DFT-HSE06 gives orthorhombic Cs2ZnSn3Se8 in P212121 (remark: it relaxed far from the starting structure) a computed direct band gap of 2.35 eV. Experimentally, it has a band gap of 2.12 eV (orthorhombic).
G₀W₀@r2SCAN gives zinc-blende AlP in F-43m (on the r2SCAN structure) a computed direct band gap of 4.46 eV. When it is measured, the smallest direct gap is 3.6 eV (298 K, at zone centre).
an optimally tuned hybrid with spin-orbit coupling gives trigonal CsTa3O6(SeO3)2 in P-3m1 (at the r2SCAN geometry) a computed direct band gap of 4.85 eV.
PBE0 gives Bi4Ge3O12 in I-43d a computed direct band gap of 5.76 eV. As measured, it has a band gap of 4.1 eV (eulytite, 298 K, approximate value).
QSGW with the vertex predicts that ilmenite-type NaBiO3 (at the r2SCAN geometry) has a computed direct band gap of 3.71 eV.
GLLB-SC predicts that ferroelectric Sn2P2S6 (at the r2SCAN geometry) has a computed direct band gap of 3.49 eV.
PBE0 gives tetragonal Sm2Ti2O5S2 in I4/mmm (at the r2SCAN geometry) (remark: 4f levels left out) a computed direct band gap of 2.68 eV. When it is measured, the band gap is 2.13 eV.
HISS gives β-GaS in P63/mmc (on the r2SCAN+rVV10 structure) a computed direct band gap of 3.26 eV. In the lab, it shows a smallest direct gap of 3.1 eV (hexagonal layered).
HISS predicts that triclinic K2Mn(SO4)2·2H2O in P-1 (DFT+U geometry obtained with the r2SCAN functional) has a computed direct band gap of 7.18 eV.
GLLB-SC gives orthorhombic Cs2HgSe2 in Pbam (cell and ions relaxed in r2SCAN+rVV10) a computed direct band gap of 3.89 eV. Experiment gives it an optical gap of 3.0 eV (at an unstated temperature, by diffuse reflectance, on a powder).
DD-r2SCANH with spin-orbit coupling gives rock-salt AgBr in Fm-3m (on the r2SCAN structure) a computed direct band gap of 4.28 eV. As measured, AgBr (phase not stated) has a smallest direct gap of 4.44 eV (4.2 K, exciton peak plus binding energy, optical absorption).
HSE06+D3 gives tetragonal Cd12Ge17B8O58 in P-4 a computed direct band gap of 4.12 eV.